DFT results

| Compound | Space group | Method | Remark | Result | expt. |
|---|---|---|---|---|---|
| orthorhombic MgHg2Se2S | Cmc21, orthorhombic | HSE06 hybrid DFT | - | computed minimum direct band gap 1.28 eV | - |
| tetragonal CuIn3Sb2Te2 | P-4m2, tetragonal | r2SCAN+rVV10 | - | computed minimum direct band gap 0.11 eV | - |
| monoclinic LiGaGe2Se6 | Cc, monoclinic | HSE06 hybrid DFT | - | computed minimum direct band gap 2.38 eV; computed band gap with SOC 2.32 eV | LiGaGe2Se6 (Fdd2): band gap = 2.64 eV |
| trigonal ZnS2O6F2 | P-3, trigonal | HSE06 hybrid DFT | - | computed minimum direct band gap 8.15 eV | - |
| orthorhombic Al10Ge2O19 | Cmc21, orthorhombic | HSE06 hybrid DFT | - | computed minimum direct band gap 4.25 eV; computed band gap with SOC 4.20 eV; D_calc 3.45 g/cm³; E_compound − E_competing phases 54 meV per atom | - |
| rhombohedral Mg6CdHf(BO3)6 | R-3, rhombohedral | HSE06 hybrid DFT | - | computed minimum direct band gap 5.61 eV | - |
| orthorhombic Ca5Zr3F22 | P21212, orthorhombic | HSE06 hybrid DFT | - | computed minimum direct band gap 7.78 eV; computed band gap with SOC 7.78 eV | - |
| monoclinic CdC5N4H5Cl3 | P21/c, monoclinic | HSE06 hybrid DFT | - | computed minimum direct band gap 3.23 eV | - |
| monoclinic FePO4·H2O | C2/c, monoclinic | r2SCAN+U | - | computed minimum direct band gap 2.34 eV | - |
| rhombohedral CaLa2SnO6 | R-3, rhombohedral | HSE06 hybrid DFT | - | computed minimum direct band gap 6.16 eV; D_calc 6.10 g/cm³; E_compound − E_competing phases 33 meV per atom | - |
| chalcopyrite LiInTe2 | - | HSE06 hybrid DFT | - | computed minimum direct band gap 2.30 eV; computed band gap with SOC 2.01 eV | band gap = 1.46 eV (chalcopyrite), band gap = 1.5 eV (tetragonal, direct) |
| Zn2SiO4 phase II | - | HSE06 hybrid DFT | - | computed minimum direct band gap 4.80 eV | Zn2SiO4 (willemite, R-3): band gap = 5.4 eV |
| rhombohedral Ba3Bi2Te2S4 | R-3m, rhombohedral | HSE06 hybrid DFT | - | computed minimum direct band gap 1.12 eV | - |
| orthorhombic InS | Pnnm, orthorhombic | HSE06 hybrid DFT | - | computed minimum direct band gap 2.54 eV; computed band gap with SOC 2.21 eV | smallest direct gap = 2.58 eV (orthorhombic, single crystal, 10 K, optical absorption), band gap = 2.07 eV (orthorhombic, 4.2 K) |
| BaZnP2O7 | P-1 | HSE06 hybrid DFT | - | computed minimum direct band gap 6.59 eV | - |
| tetragonal AgCuAl2Se4 | I-4, tetragonal | HSE06 hybrid DFT | - | computed minimum direct band gap 2.24 eV; computed band gap with SOC 2.19 eV | - |
| cubic Gd3YO6 | Ia-3, cubic | HSE06 hybrid DFT | - | computed minimum direct band gap 5.32 eV; computed band gap with SOC 5.25 eV | - |
| orthorhombic RbY2AgS4 | Cmcm, orthorhombic | HSE06 hybrid DFT | - | computed minimum direct band gap 2.38 eV; computed band gap with SOC 2.25 eV | - |
| trigonal Sr2Ca4N3Cl3 | P-3m1, trigonal | HSE06 hybrid DFT | - | computed minimum direct band gap 3.21 eV; computed band gap with SOC 3.21 eV | - |
| monoclinic ErBiCl6 | C2, monoclinic | HSE06 hybrid DFT | 4f levels left out | computed minimum direct band gap 5.09 eV | - |
| LiUO3 | R3c | HSE06 hybrid DFT | - | computed minimum direct band gap 3.72 eV | - |
| antifluorite Rb2Se | Fm-3m | HSE06 hybrid DFT | - | computed minimum direct band gap 3.06 eV | - |
| Ni2V4O9 | Cc | HSE06 hybrid DFT | - | computed minimum direct band gap 1.18 eV | - |
| tetragonal KSn2Br5 | I4/mcm, tetragonal | HSE06 hybrid DFT | - | computed minimum direct band gap 3.15 eV | - |
| spinel Zn2SnO4 | Fd-3m, cubic | HSE06 hybrid DFT | - | computed minimum direct band gap 2.32 eV | - |
| cubic Pb2La2O7 | Fd-3m, cubic | HSE06 hybrid DFT | - | computed minimum direct band gap 2.14 eV; computed band gap with SOC 2.10 eV | - |
| monoclinic BeP2 | C2/c, monoclinic | HSE06 hybrid DFT | - | computed minimum direct band gap 1.64 eV; D_calc 2.51 g/cm³; E_compound − E_competing phases -226 meV per atom | BeP2 (phase not stated): density = 2.49 g/cm³ |
| Cu2ZnSiTe3S | Cm | HSE06 hybrid DFT | - | computed minimum direct band gap 1.30 eV; computed band gap with SOC 1.02 eV | - |
| chalcopyrite MgSnAs2 | - | r2SCANh | - | computed minimum direct band gap 1.45 eV; computed band gap with SOC 1.37 eV; D_calc 4.43 g/cm³; E_compound − E_competing phases -44 meV per atom | - |
| monoclinic LiDyW2O8 | P2/c, monoclinic | HSE06 hybrid DFT | 4f levels left out | computed minimum direct band gap 5.19 eV; computed band gap with SOC 5.03 eV | - |
| γ-Mg2SiO4 | - | r2SCAN0 | - | computed minimum direct band gap 8.54 eV; D_calc 3.63 g/cm³; E_compound − E_competing phases 52 meV per atom | density = 3.55 g/cm³ (ringwoodite (γ, spinel)); Mg2SiO4 (Pnma): optical gap = 8.4 eV (optical absorption and reflectivity) |
| trigonal Mg2VO3 | P-3m1, trigonal | HSE06 hybrid DFT | - | computed minimum direct band gap 3.48 eV | - |